DFT results

- Ge3Si5 (space group P1, triclinic), Bi_Ge center (site 1 of 3), 1 in 12: DFT-PBE lattice constant a 3.960 Å, lattice parameter b 6.877 Å, unit cell dimension c 6.885 Å, average distance from the impurity site to the 4 nearest atoms 2.692 Å, lattice volume change on a per-atom basis 1.875 %
- W4Cr (space group R-3m), (0001) surface, 4.5 Å film: r2SCAN+rVV10 work function Φ 3.96 eV
- CoNiAs2 (space group P-3m1), (11-20) surface, 7.2 Å film: DFT-PBEsol (remark: doubtful: it includes the strain energy of another functional's geometry) surface formation energy 1.26 J/m²
- Al5PAs3Sb (space group R3m, rhombohedral): DFT-PBE polycrystalline transverse sound velocity 3.292 km s⁻¹, elastic Debye temperature θD 376.3 K
- B2 RhFe (space group Pm-3m, cubic): DFT-PBEsol lattice constant a 2.975 Å, crystal density 10.01 g/cc, mean nearest-neighbour distance 2.576 Å, shortest interatomic distance 2.576 Å; vs experiment: a = 2.987 Å (288 K, prepared by melting, X-ray diffraction)
- rhombohedral GeSe (space group R3m), (11-20) surface, 3.9 Å film: HSE06@PBE electron affinity (EA) 3.63 eV; vs experiment: GeSe (Pnma): electron affinity = 4.27 eV (ionisation energy less the band gap)
- Fe(111) slab (space group Fm-3m, cubic), 17.7 Å film: SCAN (remark: doubtful) work function Φ 5.29 eV; vs experiment: Fe (Im-3m): work function = 4.81 eV ((111) face)
- RuNiGe2 (space group P4/mmm): PET-OMat-S (machine-learned potential) ΔEf -0.11 eV/atom